Relaxed structures from a DFT study of Mn on Ge's site in GeSe2 (I-42d)

They can include metastable forms and reference structures, such as a clean host or a free molecule. Learned potentials proposed many of the starting structures, and made any amorphous part.

A periodic cell (Ge15MnSe32, charge -4, net moment 5 μB), relaxed in HSE06:
48
Lattice="-11.5864 0 0 0 -11.5864 0 -5.7932 -5.7932 9.6418" pbc="T T T"
Ge -5.745 -0.016 0.005
Se -10.262 -4.484 1.023
Se -7.108 -7.125 1.066
Se -1.559 -1.618 1.091
Se -4.316 -10.107 1.165
Se -10.145 -10.053 1.326
Se -7.11 -1.402 1.343
Se -1.524 -7.186 1.448
Se -4.219 -4.394 1.471
Ge -11.723 -2.995 2.23
Ge -5.734 -8.595 2.332
Ge -11.556 -8.676 2.454
Ge -5.68 -2.879 2.514
Se -10.196 -13.142 3.348
Se -7.193 -10.005 3.521
Se -7.243 -4.297 3.597
Se -13.001 -10.109 3.681
Se -4.288 -7.296 3.667
Se -10.167 -7.188 3.701
Se -12.994 -4.341 3.699
Se -4.336 -13.062 3.832
Ge -8.801 -2.887 4.698
Ge -8.63 -8.601 4.771
Ge -14.509 -8.794 4.936
Ge -14.358 -14.444 4.983
Se -7.364 -12.968 5.796
Se -10.079 -10.098 5.874
Se -13.027 -7.236 5.934
Se -10.164 -4.342 5.933
Se -4.27 -10.265 6.102
Se -7.289 -7.194 6.091
Se -4.22 -4.392 6.066
Se -13.105 -13.014 6.287
Ge -8.707 -11.557 7.131
Ge -14.444 -5.904 7.291
Ge -8.68 -5.636 7.284
Ge -14.534 -11.582 7.822
Se -16.509 -13.316 8.2
Se -7.241 -15.751 8.282
Se -12.488 -9.792 8.309
Se -10.175 -7.21 8.338
Se -12.987 -15.993 8.446
Se -7.315 -10.203 8.43
Se -10.061 -12.93 8.468
Se -15.764 -7.295 8.504
Mn -5.828 -17.344 9.615
Ge -5.951 -11.801 9.567
Ge -11.438 -11.339 9.603

A periodic cell (Ge15MnSe32, charge +3), relaxed in HSE06:
48
Lattice="-11.5864 0 0 0 -11.5864 0 -5.7932 -5.7932 9.6418" pbc="T T T"
Mn -11.567 -11.578 0.007
Ge -5.826 -5.817 0.002
Se -10.275 -10.255 1.149
Se -10.13 -4.264 1.139
Se -1.292 -1.299 1.148
Se -4.371 -10.156 1.176
Se -7.255 -7.277 1.206
Se -1.424 -7.286 1.167
Se -4.403 -4.378 1.228
Se -7.256 -1.455 1.165
Ge -5.806 -8.706 2.399
Ge -11.544 -2.902 2.443
Ge -5.832 -2.896 2.392
Ge -11.61 -8.667 2.47
Se -4.358 -13.023 3.544
Se -13.061 -4.332 3.541
Se -7.246 -10.134 3.622
Se -4.303 -7.273 3.551
Se -10.134 -7.236 3.623
Se -7.303 -4.314 3.598
Se -10.17 -13.021 3.69
Se -12.995 -10.142 3.672
Ge -2.923 -2.871 4.747
Ge -8.656 -8.676 4.829
Ge -2.91 -8.708 4.819
Ge -8.691 -14.457 4.866
Se -4.331 -4.382 5.915
Se -13.077 -13.089 6.034
Se -10.104 -10.111 6.046
Se -4.349 -10.122 6.045
Se -13.039 -7.279 6.048
Se -7.212 -7.198 5.983
Se -7.261 -13.05 6.093
Se -10.114 -4.366 6.061
Ge -14.44 -5.739 7.143
Ge -14.5 -11.597 7.221
Ge -8.667 -5.819 7.226
Ge -8.698 -11.579 7.281
Se -15.941 -13.027 8.448
Se -13.027 -10.171 8.402
Se -7.221 -10.129 8.446
Se -7.089 -16.053 8.528
Se -13.063 -15.938 8.458
Se -10.142 -13.028 8.452
Se -10.033 -7.246 8.51
Se -16.052 -7.052 8.478
Ge -17.372 -11.571 9.634
Ge -11.598 -5.817 9.631

A periodic cell (Ge15MnSe32, charge +3), relaxed in HSE06:
48
Lattice="-11.5864 0 0 0 -11.5864 0 -5.7932 -5.7932 9.6418" pbc="T T T"
Ge -5.791 -5.819 0.014
Ge -11.591 -5.789 0.078
Se -1.477 -1.625 1.026
Se -10.062 -9.882 1.06
Se -4.382 -10.206 1.21
Se -7.23 -7.265 1.201
Se -1.438 -7.304 1.223
Se -4.39 -4.331 1.198
Se -7.275 -1.392 1.166
Se -10.152 -4.349 1.27
Ge -5.802 -8.704 2.398
Ge -11.633 -2.918 2.444
Ge -5.838 -2.883 2.366
Ge -11.534 -8.646 2.491
Se -4.315 -13.061 3.538
Se -10.205 -12.982 3.565
Se -12.942 -10.189 3.605
Se -7.28 -10.096 3.636
Se -4.271 -7.314 3.557
Se -7.282 -4.281 3.597
Se -10.147 -7.187 3.721
Se -13.047 -4.376 3.656
Ge -8.743 -14.421 4.776
Ge -14.424 -8.757 4.789
Ge -2.972 -2.949 4.814
Ge -8.665 -8.626 4.888
Se -12.968 -7.276 5.933
Se -10.193 -4.313 5.924
Se -13.127 -13.11 6.043
Se -4.377 -4.487 5.976
Se -7.273 -13.109 6.094
Se -10.077 -10.139 6.055
Se -4.317 -10.088 6.075
Se -7.234 -7.143 6.068
Ge -14.416 -5.854 7.145
Ge -14.506 -11.612 7.246
Ge -8.75 -5.69 7.182
Ge -8.671 -11.584 7.293
Se -13.062 -15.933 8.359
Se -13.013 -10.192 8.407
Se -10.106 -7.182 8.41
Se -7.401 -15.834 8.55
Se -16 -13.03 8.453
Se -10.102 -13.029 8.48
Se -7.182 -10.136 8.46
Se -15.638 -7.277 8.638
Mn -17.338 -17.344 9.628
Ge -11.62 -5.773 9.572

A periodic cell (Ge15MnSe32, charge +2, net moment 1 μB), relaxed in HSE06:
48
Lattice="-11.5864 0 0 0 -11.5864 0 -5.7932 -5.7932 9.6418" pbc="T T T"
Ge -11.585 -5.8 0.068
Se -1.489 -1.661 1.007
Se -10.099 -9.93 1.06
Se -4.343 -10.201 1.21
Se -7.208 -7.279 1.19
Se -1.419 -7.281 1.246
Se -4.399 -4.32 1.182
Se -7.252 -1.345 1.196
Se -10.167 -4.36 1.273
Ge -5.767 -8.699 2.39
Ge -11.66 -2.95 2.438
Ge -5.832 -2.87 2.368
Ge -11.536 -8.651 2.485
Se -4.314 -13.058 3.558
Se -10.237 -13.004 3.558
Se -12.948 -10.179 3.614
Se -7.25 -10.095 3.611
Se -4.291 -7.306 3.591
Se -7.277 -4.258 3.602
Se -10.114 -7.212 3.689
Se -13.077 -4.381 3.671
Ge -8.757 -14.418 4.776
Ge -14.437 -8.748 4.793
Ge -2.97 -2.949 4.834
Ge -8.634 -8.639 4.864
Se -10.188 -4.324 5.921
Se -13.122 -13.086 6.037
Se -10.061 -10.118 6.037
Se -12.984 -7.283 5.95
Se -4.37 -4.449 6.044
Se -7.283 -13.098 6.082
Se -4.317 -10.103 6.07
Se -7.223 -7.142 6.054
Ge -14.405 -5.842 7.163
Ge -8.747 -5.711 7.168
Ge -14.51 -11.616 7.256
Ge -8.671 -11.564 7.272
Se -13.033 -15.928 8.362
Se -16.011 -13.041 8.434
Se -13.059 -10.186 8.441
Se -10.13 -7.193 8.383
Se -10.108 -12.999 8.463
Se -7.169 -10.135 8.45
Se -7.443 -15.871 8.575
Se -15.611 -7.263 8.664
Ge -11.599 -11.594 9.64
Ge -11.585 -5.763 9.568
Mn -5.778 -5.791 9.614

A periodic cell (Ge15MnSe32, charge +3, net moment 2 μB), relaxed in HSE06:
48
Lattice="-11.5864 0 0 0 -11.5864 0 -5.7932 -5.7932 9.6418" pbc="T T T"
Ge -11.576 -5.761 0.083
Ge -5.764 -5.829 0.06
Se -10.088 -9.871 1.022
Se -1.467 -1.6 1.023
Se -7.262 -1.464 1.145
Se -4.409 -10.244 1.233
Se -7.251 -7.264 1.197
Se -1.428 -7.258 1.222
Se -4.36 -4.349 1.239
Se -10.142 -4.317 1.267
Ge -5.838 -8.728 2.394
Ge -11.621 -2.879 2.444
Ge -5.813 -2.893 2.4
Ge -11.553 -8.642 2.466
Se -4.31 -13.038 3.548
Se -10.158 -12.958 3.567
Se -12.955 -10.19 3.583
Se -7.354 -10.126 3.593
Se -4.325 -7.332 3.558
Se -7.259 -4.288 3.63
Se -10.164 -7.212 3.721
Se -13.019 -4.329 3.671
Ge -8.731 -14.43 4.795
Ge -14.434 -8.745 4.763
Ge -2.958 -2.918 4.823
Ge -8.695 -8.646 4.887
Se -12.982 -7.267 5.909
Se -10.196 -4.316 5.922
Se -13.097 -13.071 6.039
Se -10.109 -10.218 6.036
Se -4.363 -4.444 5.986
Se -7.269 -13.125 6.134
Se -4.304 -10.06 6.093
Se -7.249 -7.188 6.068
Ge -14.419 -5.843 7.125
Ge -14.487 -11.583 7.248
Ge -8.756 -5.709 7.163
Ge -8.663 -11.601 7.332
Se -13.056 -15.954 8.363
Se -12.916 -10.18 8.372
Se -10.105 -7.205 8.399
Se -15.961 -12.995 8.469
Se -10.096 -13.044 8.512
Se -7.186 -10.117 8.464
Se -7.463 -15.85 8.561
Se -15.665 -7.266 8.597
Mn -5.769 -17.333 9.585
Ge -11.628 -5.807 9.57

A periodic cell (Ge15MnSe32, charge +2, net moment 1 μB), relaxed in DD-RSH-CAM:
48
Lattice="-11.5864 0 0 0 -11.5864 0 -5.7932 -5.7932 9.6418" pbc="T T T"
Ge -5.799 -5.8 0.002
Ge -11.585 -5.799 0.077
Se -10.034 -9.901 1.129
Se -1.572 -1.741 1.068
Se -4.342 -10.201 1.199
Se -7.202 -7.283 1.182
Se -4.397 -4.32 1.185
Se -7.242 -1.352 1.191
Se -1.404 -7.285 1.256
Se -10.181 -4.347 1.28
Ge -5.764 -8.701 2.385
Ge -5.823 -2.865 2.366
Ge -11.503 -8.626 2.503
Ge -11.693 -2.978 2.472
Se -4.294 -13.066 3.561
Se -10.267 -13.004 3.551
Se -12.925 -10.172 3.597
Se -7.242 -10.093 3.616
Se -4.288 -7.317 3.588
Se -7.279 -4.242 3.592
Se -10.1 -7.191 3.727
Se -13.08 -4.406 3.726
Ge -8.765 -14.403 4.76
Ge -14.423 -8.753 4.779
Ge -8.619 -8.631 4.871
Ge -2.971 -2.958 4.858
Se -12.959 -7.286 5.901
Se -10.21 -4.307 5.878
Se -13.126 -13.081 6.044
Se -10.049 -10.108 6.04
Se -7.288 -13.093 6.071
Se -4.305 -10.089 6.078
Se -7.228 -7.117 6.065
Se -4.367 -4.469 6.058
Ge -14.388 -5.882 7.14
Ge -8.779 -5.682 7.135
Ge -14.503 -11.61 7.266
Ge -8.668 -11.56 7.272
Se -13.057 -15.949 8.362
Se -16.003 -13.032 8.447
Se -10.132 -7.174 8.37
Se -7.514 -15.798 8.509
Se -10.098 -12.992 8.469
Se -13.057 -10.186 8.456
Se -7.162 -10.136 8.452
Se -15.588 -7.347 8.574
Ge -11.59 -5.763 9.565
Mn -5.804 -5.804 9.608

A periodic cell (Ge15MnSe32, charge -1, net moment 4 μB), relaxed in DD-RSH-CAM:
48
Lattice="-11.5864 0 0 0 -11.5864 0 -5.7932 -5.7932 9.6418" pbc="T T T"
Ge -5.787 -11.581 0.023
Ge -5.793 -5.795 0.002
Se -10.052 -9.983 1.142
Se -1.548 -1.622 1.136
Se -7.212 -7.26 1.19
Se -1.409 -7.225 1.209
Se -10.205 -4.37 1.213
Se -4.373 -4.34 1.198
Se -7.202 -1.435 1.249
Se -4.372 -10.15 1.26
Ge -11.508 -8.68 2.349
Ge -5.795 -8.683 2.434
Ge -11.695 -2.931 2.369
Ge -5.78 -2.894 2.428
Se -10.18 -13.087 3.51
Se -12.999 -10.093 3.543
Se -4.303 -13.097 3.645
Se -4.326 -7.258 3.608
Se -7.235 -4.312 3.619
Se -7.239 -10.065 3.684
Se -10.177 -7.232 3.675
Se -13.017 -4.375 3.706
Ge -14.424 -8.68 4.776
Ge -8.752 -2.897 4.765
Ge -8.707 -8.635 4.86
Ge -14.474 -2.953 4.874
Se -10.166 -4.372 5.92
Se -13.058 -13.039 6.037
Se -7.319 -13.037 5.963
Se -10.125 -10.134 6.022
Se -4.276 -10.112 5.989
Se -13.003 -7.229 5.958
Se -7.308 -7.201 6.096
Se -4.291 -4.386 6.114
Ge -14.48 -11.576 7.22
Ge -8.699 -11.588 7.207
Ge -14.444 -5.877 7.279
Ge -8.72 -5.683 7.264
Se -13 -15.973 8.421
Se -15.935 -13.004 8.396
Se -7.225 -10.17 8.378
Se -10.154 -7.179 8.421
Se -7.397 -15.824 8.458
Se -10.117 -13.005 8.455
Se -13.044 -10.163 8.455
Se -15.737 -7.327 8.519
Ge -5.801 -11.593 9.615
Mn -5.81 -5.795 9.626

A periodic cell (Ge15MnSe32, charge -2, net moment 5 μB), relaxed in DD-RSH-CAM:
48
Lattice="-11.5864 0 0 0 -11.5864 0 -5.7932 -5.7932 9.6418" pbc="T T T"
Ge -5.795 -5.795 0.002
Se -4.377 -10.152 1.246
Se -10.024 -9.987 1.218
Se -7.215 -7.266 1.183
Se -1.384 -7.235 1.238
Se -10.227 -4.352 1.238
Se -4.375 -4.332 1.19
Se -1.579 -1.584 1.204
Se -7.202 -1.449 1.219
Ge -11.456 -8.677 2.383
Ge -5.791 -8.687 2.429
Ge -11.738 -2.897 2.375
Ge -5.795 -2.899 2.427
Se -10.179 -13.078 3.507
Se -12.992 -10.093 3.533
Se -4.32 -7.272 3.606
Se -7.26 -4.314 3.608
Se -4.377 -13.111 3.704
Se -7.214 -10.066 3.697
Se -10.154 -7.209 3.72
Se -13.017 -4.37 3.726
Ge -14.414 -8.698 4.775
Ge -8.761 -2.884 4.764
Ge -8.684 -8.626 4.867
Ge -14.496 -2.963 4.877
Se -7.32 -13.002 5.932
Se -4.277 -10.161 5.943
Se -12.995 -7.222 5.91
Se -10.172 -4.361 5.912
Se -13.066 -13.053 6.036
Se -10.119 -10.118 6.027
Se -7.287 -7.208 6.111
Se -4.301 -4.393 6.12
Ge -14.484 -11.584 7.211
Ge -8.7 -11.585 7.204
Ge -8.693 -5.648 7.247
Ge -14.46 -5.927 7.256
Se -13.01 -16.005 8.396
Se -7.367 -15.804 8.397
Se -15.934 -12.997 8.411
Se -7.237 -10.181 8.399
Se -15.754 -7.355 8.445
Se -10.133 -7.16 8.398
Se -10.114 -13.004 8.46
Se -13.051 -10.17 8.454
Ge -5.801 -11.591 9.641
Ge -11.576 -5.793 9.641
Mn -5.791 -5.791 9.633

A periodic cell (Ge15MnSe32, charge -3, net moment 4 μB), relaxed in DD-RSH-CAM with forces of up to 0.11 eV/Å left:
48
Lattice="-11.5864 0 0 0 -11.5864 0 -5.7932 -5.7932 9.6418" pbc="T T T"
Ge -5.761 -11.563 0.017
Mn -0.011 -11.576 0.002
Se -7.142 -7.179 1.131
Se -10.258 -4.43 1.129
Se -4.343 -10.107 1.225
Se -1.578 -1.62 1.158
Se -10.073 -10.023 1.297
Se -4.268 -4.348 1.34
Se -7.137 -1.407 1.296
Se -1.463 -7.216 1.359
Ge -11.732 -2.958 2.308
Ge -11.495 -8.667 2.425
Ge -5.759 -8.624 2.401
Ge -5.73 -2.889 2.473
Se -10.192 -13.122 3.433
Se -12.99 -10.079 3.615
Se -7.201 -10.022 3.625
Se -4.297 -7.253 3.638
Se -7.252 -4.315 3.589
Se -10.158 -7.179 3.719
Se -13.003 -4.386 3.702
Se -4.346 -13.094 3.77
Ge -8.767 -2.887 4.724
Ge -8.665 -8.604 4.826
Ge -14.408 -14.508 4.916
Ge -14.468 -8.733 4.858
Se -7.339 -12.975 5.854
Se -13.012 -7.226 5.934
Se -10.173 -4.338 5.917
Se -4.282 -10.195 6.013
Se -10.103 -10.105 5.954
Se -13.062 -13.048 6.136
Se -7.283 -7.198 6.105
Se -4.226 -4.396 6.11
Ge -8.7 -11.567 7.163
Ge -8.68 -5.627 7.244
Ge -14.439 -5.92 7.305
Ge -14.498 -11.592 7.476
Se -16.28 -13.173 8.273
Se -12.994 -15.974 8.429
Se -7.312 -15.782 8.356
Se -7.287 -10.188 8.423
Se -12.736 -9.962 8.387
Se -10.134 -7.141 8.39
Se -10.082 -12.96 8.46
Se -15.744 -7.341 8.494
Ge -5.89 -11.703 9.602
Ge -11.493 -11.453 9.632

A periodic cell (Ge15MnSe32, charge -4, net moment 5 μB), relaxed in DD-RSH-CAM:
48
Lattice="-11.5864 0 0 0 -11.5864 0 -5.7932 -5.7932 9.6418" pbc="T T T"
Ge -5.747 -0.011 0.007
Se -10.269 -4.489 1.024
Se -7.101 -7.127 1.067
Se -1.575 -1.64 1.108
Se -4.318 -10.106 1.168
Se -10.125 -10.026 1.345
Se -7.102 -1.407 1.342
Se -1.517 -7.185 1.448
Se -4.222 -4.396 1.472
Ge -11.73 -3.009 2.237
Ge -5.731 -8.594 2.336
Ge -11.551 -8.665 2.465
Ge -5.678 -2.883 2.518
Se -10.205 -13.15 3.346
Se -7.188 -9.995 3.533
Se -7.245 -4.296 3.597
Se -12.997 -10.108 3.677
Se -4.284 -7.293 3.665
Se -10.166 -7.177 3.709
Se -12.998 -4.344 3.713
Se -4.339 -13.064 3.835
Ge -8.802 -2.886 4.694
Ge -8.633 -8.596 4.775
Ge -14.507 -8.796 4.93
Ge -14.364 -14.446 4.988
Se -7.371 -12.961 5.786
Se -10.074 -10.097 5.879
Se -13.025 -7.238 5.922
Se -10.175 -4.338 5.92
Se -4.261 -10.27 6.094
Se -7.289 -7.188 6.089
Se -4.214 -4.403 6.072
Se -13.11 -13.018 6.29
Ge -8.709 -11.56 7.133
Ge -14.433 -5.913 7.289
Ge -8.691 -5.631 7.266
Ge -14.536 -11.584 7.823
Se -4.93 -13.312 8.195
Se -7.267 -15.739 8.264
Se -12.483 -9.797 8.309
Se -10.17 -7.196 8.341
Se -12.986 -15.992 8.443
Se -7.317 -10.201 8.423
Se -10.06 -12.933 8.469
Se -15.74 -7.317 8.491
Mn -5.824 -17.341 9.616
Ge -5.957 -11.799 9.561
Ge -11.435 -11.342 9.602

A periodic cell (Ge15MnSe32, charge +3), relaxed in DD-RSH-CAM with forces of up to 0.12 eV/Å left:
48
Lattice="-11.5864 0 0 0 -11.5864 0 -5.7932 -5.7932 9.6418" pbc="T T T"
Ge -11.565 -5.736 0.053
Se -10.127 -10.045 1.081
Se -7.28 -1.451 1.139
Se -1.436 -1.458 1.081
Se -4.402 -10.242 1.238
Se -7.27 -7.321 1.173
Se -1.385 -7.248 1.25
Se -4.409 -4.406 1.199
Se -10.141 -4.247 1.203
Ge -5.847 -2.906 2.347
Ge -5.825 -8.725 2.404
Ge -11.629 -2.834 2.411
Ge -11.492 -8.674 2.454
Se -4.351 -13.076 3.531
Se -4.272 -7.314 3.508
Se -10.174 -12.975 3.622
Se -12.916 -10.17 3.623
Se -13.006 -4.338 3.62
Se -7.289 -4.3 3.594
Se -7.272 -10.103 3.683
Se -10.105 -7.212 3.694
Ge -8.716 -14.433 4.809
Ge -14.437 -8.742 4.769
Ge -2.962 -2.942 4.782
Ge -8.643 -8.621 4.924
Se -13.106 -13.102 6.009
Se -4.325 -10.137 5.978
Se -13.028 -7.253 5.965
Se -10.13 -4.35 5.998
Se -4.381 -4.404 5.991
Se -7.261 -13.088 6.094
Se -10.092 -10.14 6.058
Se -7.204 -7.15 6.096
Ge -14.511 -11.588 7.202
Ge -14.479 -5.813 7.171
Ge -8.687 -11.606 7.299
Ge -8.675 -5.722 7.286
Se -13.013 -15.951 8.346
Se -13.009 -10.192 8.386
Se -10.09 -7.234 8.438
Se -10.126 -13.071 8.462
Se -15.957 -12.987 8.45
Se -7.243 -10.133 8.473
Se -7.322 -15.896 8.63
Se -15.848 -7.144 8.559
Mn -17.365 -17.32 9.621
Ge -11.628 -11.655 9.632
Ge -11.621 -5.822 9.583

A periodic cell (Ge15MnSe32, charge +3), relaxed in DD-RSH-CAM:
48
Lattice="-11.5864 0 0 0 -11.5864 0 -5.7932 -5.7932 9.6418" pbc="T T T"
Ge -5.828 -5.808 0.008
Ge -11.599 -5.797 0.085
Se -1.511 -1.754 1.031
Se -10.017 -9.707 1.062
Se -4.341 -10.203 1.216
Se -7.231 -7.299 1.2
Se -4.421 -4.328 1.181
Se -7.26 -1.306 1.2
Se -1.456 -7.21 1.303
Se -10.169 -4.35 1.273
Ge -5.77 -8.701 2.399
Ge -5.84 -2.858 2.353
Ge -11.553 -8.585 2.491
Ge -11.677 -2.987 2.482
Se -4.302 -13.055 3.534
Se -10.281 -13.018 3.589
Se -12.896 -10.19 3.578
Se -7.293 -10.08 3.606
Se -4.286 -7.326 3.607
Se -7.289 -4.259 3.567
Se -10.079 -7.15 3.729
Se -13.09 -4.405 3.721
Ge -8.78 -14.44 4.754
Ge -14.428 -8.796 4.763
Ge -2.983 -2.945 4.837
Ge -8.595 -8.629 4.935
Se -10.226 -4.439 5.821
Se -12.931 -7.329 5.88
Se -13.124 -13.094 6.038
Se -4.352 -4.485 6.03
Se -7.324 -13.16 6.103
Se -10.052 -10.101 6.065
Se -4.312 -10.114 6.065
Se -7.189 -7.109 6.092
Ge -14.331 -5.841 7.107
Ge -8.768 -5.724 7.179
Ge -14.516 -11.638 7.258
Ge -8.677 -11.577 7.29
Se -12.967 -15.906 8.293
Se -16.046 -13.056 8.442
Se -7.154 -10.141 8.431
Se -10.15 -7.21 8.381
Se -10.128 -13.004 8.465
Se -13.097 -10.203 8.468
Se -7.576 -15.804 8.567
Se -15.458 -7.279 8.622
Mn -17.327 -17.331 9.619
Ge -11.579 -5.756 9.557

A periodic cell (Ge15MnSe32, charge +3, net moment 2 μB), relaxed in DD-RSH-CAM:
48
Lattice="-11.5864 0 0 0 -11.5864 0 -5.7932 -5.7932 9.6418" pbc="T T T"
Ge -5.851 -5.825 0.029
Ge -0.048 -5.785 0.066
Se -10.016 -9.583 1.037
Se -1.497 -1.601 1.04
Se -7.217 -7.33 1.229
Se -10.203 -4.309 1.213
Se -4.444 -4.33 1.179
Se -7.276 -1.284 1.186
Se -4.322 -10.212 1.26
Se -1.483 -7.159 1.327
Ge -5.766 -8.741 2.442
Ge -11.71 -2.953 2.429
Ge -5.864 -2.863 2.351
Ge -11.532 -8.478 2.51
Se -4.356 -13.053 3.556
Se -10.286 -13.04 3.593
Se -12.83 -10.101 3.615
Se -7.28 -10.132 3.637
Se -4.308 -7.338 3.647
Se -13.13 -4.382 3.643
Se -7.289 -4.301 3.551
Se -9.902 -7.093 3.677
Ge -8.823 -2.932 4.715
Ge -14.426 -8.773 4.818
Ge -2.989 -2.939 4.821
Ge -8.567 -8.662 4.95
Se -10.231 -4.653 5.695
Se -12.92 -7.328 5.912
Se -13.138 -13.073 6.014
Se -4.319 -10.155 6.05
Se -10.078 -10.114 6.046
Se -7.408 -13.267 6.146
Se -7.149 -7.174 6.131
Se -4.322 -4.466 6.07
Ge -14.281 -5.82 7.13
Ge -8.738 -5.803 7.198
Ge -14.531 -11.653 7.267
Ge -8.732 -11.61 7.292
Se -12.846 -15.884 8.243
Se -16.089 -13.079 8.441
Se -7.194 -10.17 8.386
Se -10.116 -7.246 8.448
Se -7.594 -15.771 8.488
Se -10.172 -13.035 8.478
Se -13.115 -10.216 8.482
Se -15.44 -7.213 8.673
Ge -11.544 -17.334 9.575
Mn -17.302 -17.225 9.595

A periodic cell (Ge15MnSe32, charge +1, net moment 2 μB), relaxed in HSE06:
48
Lattice="-11.5864 0 0 0 -11.5864 0 -5.7932 -5.7932 9.6418" pbc="T T T"
Ge -11.578 -5.803 0.032
Ge -5.816 -5.799 0.01
Se -1.482 -1.62 1.013
Se -10.122 -10.091 1.118
Se -4.34 -10.181 1.229
Se -7.222 -7.284 1.194
Se -1.409 -7.236 1.245
Se -10.174 -4.344 1.244
Se -4.404 -4.322 1.198
Se -7.25 -1.356 1.22
Ge -11.536 -8.726 2.374
Ge -5.762 -8.685 2.407
Ge -11.649 -2.928 2.421
Ge -5.834 -2.872 2.389
Se -10.197 -13.017 3.55
Se -4.347 -13.048 3.594
Se -12.974 -10.155 3.611
Se -10.126 -7.285 3.619
Se -4.282 -7.278 3.579
Se -7.276 -4.273 3.611
Se -7.172 -10.096 3.675
Se -13.08 -4.35 3.655
Ge -8.777 -14.456 4.791
Ge -14.421 -8.702 4.79
Ge -8.644 -8.665 4.833
Ge -2.959 -2.921 4.838
Se -10.214 -4.359 5.922
Se -13.127 -13.047 6.039
Se -10.062 -10.145 6.021
Se -4.307 -10.063 6.048
Se -12.971 -7.231 5.953
Se -7.257 -7.165 6.047
Se -7.304 -13.138 6.101
Se -4.349 -4.404 6.069
Ge -14.51 -11.56 7.25
Ge -14.405 -5.82 7.189
Ge -8.758 -5.727 7.176
Ge -8.679 -11.581 7.272
Se -13.022 -15.928 8.403
Se -15.946 -13.009 8.436
Se -7.19 -10.14 8.437
Se -10.135 -7.196 8.418
Se -7.431 -15.898 8.536
Se -10.122 -13.001 8.476
Se -13.039 -10.157 8.451
Se -15.635 -7.256 8.641
Mn -5.794 -5.82 9.535
Ge -11.58 -17.349 9.615

A periodic cell (Ge15MnSe32, net moment 3 μB), relaxed in HSE06:
48
Lattice="-11.5864 0 0 0 -11.5864 0 -5.7932 -5.7932 9.6418" pbc="T T T"
Ge -5.779 -11.575 0.036
Ge -5.802 -5.796 0.058
Se -10.141 -10.179 1.096
Se -1.466 -1.398 1.072
Se -1.409 -7.269 1.208
Se -10.203 -4.323 1.194
Se -7.212 -1.433 1.235
Se -4.35 -10.162 1.272
Se -7.212 -7.274 1.254
Se -4.375 -4.341 1.253
Ge -11.55 -8.765 2.34
Ge -11.655 -2.827 2.32
Ge -5.798 -2.877 2.449
Ge -5.77 -8.702 2.466
Se -10.15 -13.023 3.52
Se -13.01 -10.148 3.589
Se -10.127 -7.331 3.573
Se -4.305 -7.268 3.636
Se -13.059 -4.263 3.576
Se -7.258 -4.31 3.621
Se -4.372 -13.034 3.676
Se -7.199 -10.128 3.697
Ge -14.492 -14.466 4.843
Ge -14.399 -8.678 4.812
Ge -8.687 -8.707 4.845
Ge -8.791 -2.915 4.763
Se -12.944 -7.195 5.938
Se -10.239 -4.407 5.874
Se -13.054 -13.028 6.049
Se -10.121 -10.168 6.034
Se -7.311 -7.201 6.046
Se -7.351 -13.16 6.082
Se -4.261 -10.07 6.067
Se -4.271 -4.378 6.063
Ge -14.379 -5.816 7.226
Ge -8.782 -5.729 7.183
Ge -14.468 -11.574 7.261
Ge -8.717 -11.616 7.258
Se -12.969 -15.936 8.434
Se -15.935 -13.01 8.429
Se -7.233 -10.182 8.405
Se -7.469 -15.862 8.475
Se -10.143 -13.017 8.506
Se -13.034 -10.163 8.495
Se -15.69 -7.226 8.548
Se -10.118 -7.198 8.469
Mn -5.816 -5.765 9.391
Ge -5.801 -11.597 9.641

A periodic cell (Ge15MnSe32, charge +1, net moment 2 μB), relaxed in DD-RSH-CAM:
48
Lattice="-11.5864 0 0 0 -11.5864 0 -5.7932 -5.7932 9.6418" pbc="T T T"
Ge -11.579 -5.811 0.043
Ge -5.821 -5.793 0.001
Se -1.559 -1.731 1.079
Se -4.328 -10.192 1.214
Se -10.051 -10.056 1.182
Se -7.208 -7.3 1.173
Se -10.191 -4.332 1.244
Se -4.406 -4.328 1.195
Se -7.239 -1.358 1.232
Se -1.39 -7.252 1.26
Ge -11.48 -8.718 2.388
Ge -5.743 -8.675 2.4
Ge -5.825 -2.874 2.392
Ge -11.679 -2.974 2.471
Se -10.22 -13.026 3.536
Se -4.321 -13.069 3.596
Se -12.966 -10.144 3.586
Se -4.274 -7.26 3.571
Se -7.267 -4.27 3.616
Se -7.142 -10.073 3.69
Se -10.122 -7.248 3.66
Se -13.082 -4.394 3.727
Ge -8.779 -14.445 4.772
Ge -14.418 -8.703 4.764
Ge -8.635 -8.642 4.832
Ge -2.956 -2.939 4.87
Se -12.951 -7.252 5.911
Se -10.238 -4.341 5.872
Se -13.124 -13.04 6.039
Se -10.056 -10.135 6.001
Se -7.305 -13.124 6.083
Se -4.301 -10.031 6.067
Se -7.265 -7.137 6.067
Se -4.346 -4.442 6.079
Ge -8.803 -5.699 7.144
Ge -14.511 -11.556 7.247
Ge -14.386 -5.867 7.169
Ge -8.678 -11.565 7.261
Se -13.03 -15.956 8.388
Se -15.937 -12.999 8.442
Se -13.045 -10.152 8.447
Se -7.178 -10.143 8.437
Se -10.134 -7.185 8.409
Se -7.553 -15.803 8.511
Se -10.119 -12.982 8.465
Se -15.625 -7.317 8.564
Ge -11.588 -17.358 9.609
Mn -5.818 -5.799 9.572
